Simulation summary

Calculations on Ni2AuPb (P4/mmm) with r2SCAN (remark: without LO-TO splitting) yield a highest zone-center phonon frequency of 184 cm-1.
Calculations on Mg2Y (Fd-3m) with rev-vdW-DF2+U (remark: without LO-TO splitting) yield a highest zone-center phonon frequency of 340 cm-1.
With PET-OMat-S (machine-learned potential), we obtain for InAlP2 (I-42d) (-3% biaxial strain in the (001) plane) (remark: without LO-TO splitting) a highest zone-center phonon frequency of 448 cm-1.
With PBEsol, we obtain for ScVO4 (I41/amd) (on the lattice of DyVO4) (remark: without LO-TO splitting) a highest zone-center phonon frequency of 827 cm-1. Experimentally, unstrained ScVO4 (I41/amd) has a highest zone-centre phonon of 914.2 cm⁻¹ (powder, Raman).
With PBEsol, we obtain for Ta5V (P4/mmm) (-3% uniaxial strain along [110]) (remark: without LO-TO splitting) a highest zone-center phonon frequency of 215 cm-1.
Calculations on FeS (P63/mmc) with PBEsol (remark: without LO-TO splitting) yield a highest zone-center phonon frequency of 359 cm-1.
With LDA, we obtain for ordered In0.4Ga0.2Al0.4Sb (Imm2) (remark: without LO-TO splitting) a highest zone-center phonon frequency of 315 cm-1.
Calculations on B20 RuGe (P213) (-2% uniaxial strain along [001]) with SOGGA (remark: without LO-TO splitting) yield a highest zone-center phonon frequency of 309 cm-1.
With HSE06, we obtain for ZrAgGe2 (P4/nmm) (remark: without LO-TO splitting) a highest zone-center phonon frequency of 223 cm-1.
Calculations on Ga2AlN3 (I-4m2) (+0.8% uniaxial strain along [110]) with PBEsol (remark: without LO-TO splitting) yield a highest zone-center phonon frequency of 729 cm-1.
With PET-MAD-S 1.6+D3(BJ) (machine-learned potential), we obtain for In2SSe2 (Imm2) (remark: without LO-TO splitting) a highest zone-center phonon frequency of 346 cm-1.
With r2SCAN, we obtain for LaAuGa6 (P4/mmm) (at 15 GPa) (remark: without LO-TO splitting) a highest zone-center phonon frequency of 307 cm-1.
Calculations on Ba2LaRuO6 (R-3) with PET-OMat-S (machine-learned potential) (remark: not the ground state; without LO-TO splitting) yield a highest zone-center phonon frequency of 705 cm-1.
Calculations on 1T-TaS2 (P-3m1) with HSE06+D3(BJ) (remark: without LO-TO splitting) yield a highest zone-center phonon frequency of 400 cm-1. As measured, TaS2 (2H, P63/mmc) has a highest zone-centre phonon of 404 cm⁻¹ (single crystal, 300 K, Raman spectroscopy).
With SevenNet-l3i5 (machine-learned potential), we obtain for ScPd5S (P4/mmm) (remark: without LO-TO splitting) a highest zone-center phonon frequency of 238 cm-1.
Calculations on BaMoBiO6 (P312) (on the lattice of BaMoSbO6) with r2SCAN (remark: without LO-TO splitting) yield a highest zone-center phonon frequency of 723 cm-1.